Q: What does WC give for MoCrB4 (space group P6/mmm) (+2.25% [1-100] uniaxial strain)?
A: The density of electronic states g(E) within roughly 0.4 eV on either side of the Fermi level is 0.472 states/eV per atom and the largest on-site spin moment is 1.879 μ_B.

Task: estimate the revPBE result for CsCl-type AuLi (space group Pm-3m).
Answer: computed band gap E_g 0.00 eV

Q: What does DFT (PBE) give for CoPt4Ni3Si8 (space group Pm) (+0.8% [001] uniaxial strain)?
A: The computed band gap E_g is 0.00 eV.

Task: estimate the r2SCAN meta-GGA result for K2CuCl4 (space group P4/mmm) (remark: not the ground state).
Answer: mass density 2.296 g/cm³, average nearest-neighbor distance 2.549 Å, unit-cell edge length a 7.111 Å, c 4.054 Å and ⟨d⟩ from the Cu site to its 4 NNs 2.273 Å

Task: estimate the DFT (PBEsol) result for PbSiS3 (space group R3c) (+1% uniaxial strain along [0001]).
Answer: average Poisson strain -0.221 %

Q: What does DFT (PBE) give for NiAs-type molybdenum mononitride?
A: The mean atomic volume is 10.0 Å3/atom.
In experiments on MoN (P63mc), the volume is 10.01 Å³/atom (diffraction).

Q: What does DFT-LDA give for ordered Ge0.5Si0.5O2 (space group C2) (-3% biaxial strain parallel to (001), zero out-of-plane strain)?
A: The E(ε) − E(0) is 6.434 meV/atom and the average of the two in-plane principal stresses (tension taken as positive) is -2.579 GPa.

Task: estimate the DFT (PBEsol) result for InAlS3 (space group R-3).
Answer: electron band mass 0.14 mₑ

Task: estimate the DFT-LDA result for bcc elemental silver.
Answer: ⟨v_F⟩ 14.09 10⁵ m/s, single-crystal elastic constant C11 128.4 GPa, single-crystal elastic constant C12 130.8 GPa and single-crystal elastic constant C44 76.41 GPa

Q: What does LAK give for a two-dimensional crystal of molybdenum diselenide (MoSe2) (under an in-plane biaxial strain of +1%)?
A: The computed minimum direct energy gap is 1.385 eV.

Task: estimate the HSE06@PBE result for a two-dimensional crystal of cadmium(II) bromide (CdBr2) (using the CdCl2 cell parameters).
Answer: conduction band minimum below the vacuum level 3.50 eV

Task: estimate the PBEsol+D3 result for ordered Cd0.875Hg0.125Se (space group Cm).
Answer: computed band gap E_g 0.50 eV